Q: What does DFT-PBEsol give for In (R3̄m, No. 166) (remark: doubtful: it includes the strain energy of another functional's geometry)?
A: The structural energy difference ΔE relative to the bcc phase is -9.50 meV per atom.

Q: What does WC give for CdMg₃O₄ (Cm, No. 8) (under +5.4% shear between [010] and [001])?
A: The E_strained − E_unstrained is 3.816 meV per atom and the shear stress is 1.726 GPa.

Q: What does DFT-PBE give for InGa₃Sb₄ (P4̄3m, No. 215) (ε_biax = -2.25% in the (111) plane)?
A: The E_strained − E_unstrained is 10.67 meV per atom and the average in-plane stress (tensile positive) is -2.369 GPa.

Q: What does DFT-PBE give for PtNiGe2 (Pmc21) (-2% uniaxial strain along [001])?
A: The calculated Eg is 0.0 eV.

Measurements on As (R-3m) find a bulk modulus of 41.2 GPa (single crystal, single-crystal X-ray diffraction in helium at room temperature).
Task: estimate the DFT (LDA) result for body-centered cubic As.
Answer: bulk modulus 98 GPa

Experimentally, unstrained Ca3SiO (Imma) has a band gap of 0.87 eV (powder, diffuse reflectance).
Task: estimate the DFT-PBE result for Ca₃SiO (Imma, No. 74) (ε_biax = +2% in the (001) plane) (remark: doubtful: the gap is so narrow that the bands may be crossed or inverted).
Answer: calculated lowest direct band-gap energy E_dir 0.137 eV

Q: What does DFT-PBE give for a nanosheet of HfTiSSe₃?
A: The unit-cell edge length a is 3.631 angstrom, the b lattice parameter is 12.57 angstrom, the avg. NN distance rNN is 2.544 angstrom and the z_max − z_min of the atomic positions is 3.239 angstrom.

Task: estimate the PBE+D3 result for Ca₂SnO₄ (Pbam, No. 55) (-0.5% uniaxial strain parallel to [001]).
Answer: E_strained − E_unstrained 0.212 meV per atom and tension-positive uniaxial stress -1.025 GPa

Q: What does DFT-r2SCAN give for Al₃P₂As (P3m1, No. 156)?
A: The me* is 0.33 m0.

Task: estimate the SevenNet-l3i5 (machine-learned potential) result for SnSi₃C₄ (Amm2, No. 38) (+1.6% uniaxial deformation along [100], cell otherwise fixed) (remark: without LO-TO splitting).
Answer: highest-frequency Γ mode without LO–TO splitting 794 cm^-1

Task: estimate the PBE+U result for MnBi₂VO₆ (C2/c, No. 15).
Answer: magnetization M 0.6 Bohr magnetons per atom

Q: What does DFT (LDA) give for W₃ReSe₈ (P6̄m2, No. 187)?
A: The density of states within about 0.4 eV of the Fermi energy is 0.252 states/eV per atom and the highest spin magnetic moment among all atomic sites is 0.000 μB.

Task: estimate the PET-OMat-S (machine-learned potential) result for CaHfNi₁₀ (P6/mmm, No. 191).
Answer: ΔHf -0.2 eV per atom

Task: estimate the DFT-PBE result for BaCaRu₂O₆ (I4̄2m, No. 121).
Answer: calculated Eg 0.0 eV

Measurements on HfGeO4 (I41/a) find a volume of 10.34 Å³/atom (diffraction).
Task: estimate the MACE-MPA-0+D3(BJ) (machine-learned potential) result for scheelite HfGeO₄.
Answer: volume 10 A^3/atom

Measurements on unstrained InGaP2 (alloy, F-43m) find a band gap of 1.9 eV (295 K).
Task: estimate the HSE06@PBE result for InGaP₂ (P3m1, No. 156) (under +4.5% shear between [112̄0] and [11̄00]).
Answer: calculated Eg 1.2 eV

Task: estimate the DFT-PBEsol result for PbB₂SiO₆ (R3̄, No. 148).
Answer: me* 1.25 m0

Q: What does PBE+U give for K₆CoGe₂O₈ (P1̄, No. 2)?
A: The calculated Eg sampled on the k-grid (possibly larger than the full-zone gap, set to 0 when less than 0.1 eV) is 1.86 eV.

Task: estimate the PBE+D3(BJ) result for Sn₄S₅Se₃ (Cm, No. 8) (-1.5% uniaxial strain parallel to [010]).
Answer: volume 24 A^3/atom

Q: What does DFT-r2SCAN give for Sc₂AsPO₈ (I4̄m2, No. 119) (ε_biax = +0.75% in the (001) plane)?
A: The volume is 11 A^3/atom.

Q: What does PET-MAD-S 1.6 (machine-learned potential) give for Sc2InN3 (Immm) (at 4 GPa)?
A: The lowest zone-centre optic mode frequency (negative when imaginary) is 156.1 cm^-1.

Q: What does DFT-PBEsol give for Ce₂MnN₂Cl₂ (I4/mmm, No. 139)?
A: The calculated Eg is 0.0 eV.

Task: estimate the DFT-PBE result for Li₂BiAsF₁₂ (P1̄, No. 2).
Answer: volume 14 A^3/atom

Q: What does rSCAN give for CaMg9Co2 (P6/mmm)?
A: The density of states within about 0.4 eV of the Fermi energy is 0.670 states/eV per atom.

Q: What does DFT-PBE give for Pb₂CuMgO₄ (P4/mmm, No. 123)?
A: The volume is 17 A^3/atom.

Q: What does DFT-PBEsol give for RuPt (P4/mmm, No. 123) (ε_biax = -1.6% in the (001) plane) (remark: without LO-TO splitting)?
A: The highest-frequency Γ mode without LO–TO splitting is 216 cm^-1.

In the lab, SiC (α, P63mc) shows a shear modulus of 177 GPa (ceramic, sintered). In the lab, SiC (α, hexagonal, P63mc) shows a Young's modulus of 480 GPa.
Task: estimate the PET-MAD-S 1.6 (machine-learned potential) result for 8H-SiC (P63mc) (started as P63mc).
Answer: shear modulus (VRH average) 172.0 GPa, Hill-averaged Young's modulus 403.2 GPa, C11 452.9 GPa, C12 108.3 GPa, C13 53.79 GPa and C33 507.7 GPa

Measurements on Pd3P (Pnma) find a = 5.971, b = 7.445, c = 5.166 Å (diffraction, on the paper's own axes) and a density of 10.275 g/cm³ (x-ray).
Q: What does DFT-r2SCAN give for Pd₃P (Pnma, No. 62)?
A: The unit-cell edge length a is 6.004 angstrom, the b lattice parameter is 7.481 angstrom, the lattice constant c is 5.235 angstrom, the mass per unit volume is 9.893 g/cm³, the avg. NN distance rNN is 2.321 angstrom and the shortest Pd–X distance (X in the first shell) is 2.310 angstrom.

Task: estimate the PW91 result for CO₂ (P6₄22, No. 181).
Answer: calculated Eg 5.9 eV

Task: estimate the DFT (LDA) result for Al₃AsBi₂ (P3m1, No. 156).
Answer: volume 28 A^3/atom

Task: estimate the WC result for Mg₂CuO₃ (Immm, No. 71).
Answer: magnetization M 0.1 Bohr magnetons per atom

Q: What does DFT-r2SCAN give for Ni₃Sn₂Bi₂ (Cm, No. 8)?
A: The volume is 19 A^3/atom.